Computed values

We ran PBEsol on BaRaCaSO₆ in #216 (remark: doubtful) and found that its harmonic mean of the directional hole effective masses is 2.202 m₀.

We ran r²SCAN on ordered Cd₀.₂Hg₀.₂Zn₀.₆Se in #160 and found that its harmonic mean of the directional hole effective masses is 0.265 m₀.

When silver aluminum gallium sulfide (Ag₃Al₂GaS₆) in #157 is calculated with r²SCAN (remark: doubtful), the harmonic mean of the directional hole effective masses is 0.667 m₀.

When TiAsPS6 in R3 is calculated with rVV10, the harmonic mean of the directional hole effective masses is 1.341 m₀, the polycrystalline shear modulus in the Voigt-Reuss-Hill approximation is 13.91 GPa, the Young's modulus (Voigt–Reuss–Hill average) is 34.41 GPa, the stiffness matrix element C11 is 61.94 GPa, the stiffness matrix element C12 is 19.83 GPa and the stiffness matrix element C13 is 3.83 GPa.

When lithium lanthanum ruthenium oxide (LiLa₂RuO₆) in #12 is calculated with TASK (remark: not the ground state), the harmonic mean of the directional hole effective masses is 2.150 m₀ and the largest local spin magnetic moment μ_spin is 2.089 μ_B. Measurements on LiLa2RuO6 (P21/c) find an ordered moment of 2.2 μB (powder, for Ru, neutron diffraction).

When YHfNO2 in I212121 is calculated with r²SCAN+D3(BJ), the harmonic mean of the directional hole effective masses is 1.005 m₀ and the frequency of the highest optical mode at Γ in the computed cell is 861.0 cm⁻¹.

We ran r²SCAN+D3(BJ) on ordered BaGaTa₀.₅Nb₀.₅O₅ in #2 and found that its harmonic mean of the directional hole effective masses is 2.470 m₀.

We ran r²SCAN on BaSn2S3 in I4/mmm and found that its harmonic mean of the directional hole effective masses is 0.139 m₀.

When SrPtSO₆ in #149 is calculated with r²SCAN, the harmonic mean of the directional hole effective masses is 3.446 m₀.

We ran LDA on Mg4ZnSe5 in R-3m and found that its harmonic mean of the directional hole effective masses is 0.558 m₀.

We ran LMBJ on Al₂CO in #115 and found that its harmonic mean of the directional hole effective masses is 0.772 m₀.

We ran SCAN+rVV10 on potassium rhodium telluride (KRhTe₂) in #164 and found that its harmonic mean of the directional hole effective masses is 0.543 m₀.

We ran r²SCAN on SrSnSe2 in R-3m and found that its harmonic mean of the directional hole effective masses is 0.337 m₀.

When CsHI2 in I4/mcm is calculated with EV93 (remark: doubtful), the harmonic mean of the directional hole effective masses is 1.113 m₀.

When yttrium indium oxide (YInO₃) in #161 is calculated with PBEsol, the harmonic mean of the directional hole effective masses is 2.028 m₀, the polycrystalline shear modulus in the Voigt-Reuss-Hill approximation is 56.94 GPa, the Young's modulus (Voigt–Reuss–Hill average) is 151.6 GPa, the frequency of the highest optical mode at Γ in the computed cell is 577.6 cm⁻¹, the ΔE_mix vs. R3̄c In₂O₃ and R3̄c Y₂O₃ is 13.62 meV/atom and the Poisson's ratio (Voigt–Reuss–Hill average) is 0.331.

We ran LDA on strontium magnesium telluride (SrMgTe₂) in #166 and found that its harmonic mean of the directional hole effective masses is 0.282 m₀, its polycrystalline shear modulus in the Voigt-Reuss-Hill approximation is 25.88 GPa, its Young's modulus (Voigt–Reuss–Hill average) is 65.36 GPa, its stiffness matrix element C11 is 76.95 GPa and its stiffness matrix element C12 is 28.44 GPa.